Computed values

crystal & space group & case & functional & remark & result & measured \\
\hline
NbTaY2O8 & #21 & +2.4% uniaxial strain along [001] & PBE0@PBE & - & calculated bandgap 4.64 eV & - \\
AlB5P6 & P-62m & - & PBE+D3(BJ) & - & formation energy 0.12 eV atom⁻¹ & - \\
defect chalcopyrite Ga2CdSe4 & - & - & r2SCAN & - & softest optical mode frequency at q = 0 (negative if unstable) 64.15 cm-1 & - \\
GaAu6Sb & #25 & - & PET-OMAD-S (machine-learned potential) & doubtful: it relaxed to a cell whose proportions differ from the given one's by over 8% & softest optical mode frequency at q = 0 (negative if unstable) 24.39 cm-1 & - \\
TiHf3N4 & #11 & -1.2% biaxial strain in the (100) plane & PBEsol & - & mean density of states in a window of roughly ±0.4 eV centred on EF 0.324 states/eV per atom; E_strain 5.765 meV/atom; direction-averaged in-plane stress σip (positive for tension) -6.881 GPa & - \\
ZnMgO2 & #26 & +2% uniaxial strain along [100] & r2SCAN+D3(BJ) & without LO-TO splitting & top zone-centre optical mode 566 cm-1 & - \\
PdTi3Si4 & #6 & +2% biaxial strain in the (001) plane, other dimensions held & r2SCAN & - & mean density of states in a window of roughly ±0.2 eV centred on EF 0.602 states/eV per atom; E_strain 12.07 meV/atom; direction-averaged in-plane stress σip (positive for tension) 6.537 GPa & - \\
Al4SbAs3 & #215 & - & PET-MAD-S 1.6 (machine-learned potential) & - & average volume per atom 24.5 Å³/atom & - \\
InN & F-43m & - & GFN1-xTB (tight binding) & - & average volume per atom 17.4 Å³/atom & InN (P63mc): volume = 15.39 Å³/atom (diffraction) \\
Ta4S3Se5 & #6 & +1% biaxial strain in the (001) plane, other dimensions held & optB88-vdW & - & calculated bandgap 0.00 eV & - \\
InGaN2 & #115 & at 1.5 GPa & r2SCAN & - & a-axis lattice constant 3.334 Å; unit-cell parameter c 4.782 Å; mass density 6.640 g cm⁻³; mean nearest-neighbor separation 2.013 Å; average distance from the N site to its 4 nearest neighbors 2.055 Å & - \\
MoWSe4 & - & 2D form & HSE03 & - & valence band maximum below the vacuum level 5.52 eV & - \\